Within HSE06, BaCaMgTe3 (space group Cmcm) is found to have a calculated band gap of 2.25 eV. Li2Sc2STe3 (space group C2) was studied in DD-r²SCANH, where its calculated band gap equals 2.99 eV. LaSc2AlN4 (space group Pmmm) (fixed YSc2AlN4 cell) was studied in rev-vdW-DF2, where its calculated band gap equals 0.00 eV. CuZn2GaTe4 (space group I-42m) was studied in LDA, where its calculated band gap equals 0.75 eV. Within HISS, Ta3Mn3Ir3Al2Tl (space group Imm2) (-2.25% biaxial strain in the (001) plane, other dimensions held) is found to have a calculated band gap of 1.29 eV. Within DSH, YBO2S (space group Cmc2_1) is found to have a calculated band gap of 5.31 eV. Mg6SSe2Te3 (space group Pm) was studied in GGA-PBEsol, where its calculated band gap equals 1.86 eV. Within vdW-DF2, fcc iridium (-1.6% (111) biaxial strain) is found to have a calculated band gap of 0.00 eV. In experiments on unstrained Ir (fcc, Fm-3m), the band gap is 0 eV (a metal, no gap). tin(IV) sulfide (space group Pnnm) was studied in r²SCAN (remark: doubtful: the gap is so narrow that the bands may be crossed or inverted), where its calculated band gap equals 0.10 eV. When SnS2 (P-3m1) is measured, the band gap is 2.21 eV (single crystal, grown by chemical vapor transport). SiP (space group R3m) (+1% uniaxial strain along [1-100]) was studied in rev-vdW-DF2 (remark: doubtful: the gap is so narrow that the bands may be crossed or inverted), where its calculated band gap equals 0.11 eV. Experimentally, unstrained SiP (Cmc21) has a band gap of 1.71 eV. AlBP2 (space group P3m1) (at 6 GPa) was studied in r²SCAN, where its calculated band gap equals 0.57 eV. Al5As2Sb3 (space group R3m) (fixed Ga5As2Sb3 cell) was studied in HSE06, where its calculated band gap equals 1.13 eV. WPtCu (space group P4/nmm) (-2% (110) biaxial strain) was studied in GGA-PBEsol, where its calculated band gap equals 0.00 eV. Within HSE06, RuNi3Si2 (space group P4mm) is found to have a calculated band gap of 0.00 eV. double perovskite LiLa2NbO6 was studied in BEEF-vdW, where its calculated band gap equals 3.40 eV. Within HSE06, HfNi2B2 (space group Fmmm) is found to have a calculated band gap of 0.00 eV. tin(II) selenide (space group I4/mmm) (at 2 gigapascals) was studied in HSEsol, where its calculated band gap equals 0.00 eV. In experiments on SnSe (Pnma) at ambient pressure, the band gap is 0.9 eV (indirect). Within HISS, CaC2-type yttrium dicarbide (+2% (001) biaxial strain) is found to have a calculated band gap of 0.00 eV. When unstrained YC2 (CaC2 type (C11a), body-centred tetragonal, I4/mmm) is measured, the band gap is 0 eV (a metal, no gap). Within HSE06, nickel stannate (space group R-3) (uniaxial [11-20] strain of -1.5%) is found to have a calculated band gap of 3.37 eV. TiZn2Sn (space group P4/mmm) was studied in HSE06, where its calculated band gap equals 0.00 eV. MgScCu2 (space group P63/mmc) (on the lattice of MgLaCu2) was studied in LDA, where its calculated band gap equals 0.00 eV. SrNi2Si2 (space group I4/mmm) was studied in PBEsol+DMFT, where its calculated band gap equals 0.00 eV. Within RS-DDH+SOC, MgZn4S5 (space group I-4m2) is found to have a calculated band gap of 3.82 eV. Within HISS+SOC, KAuBr2 (space group P6_3/mmc) is found to have a calculated band gap of 4.72 eV.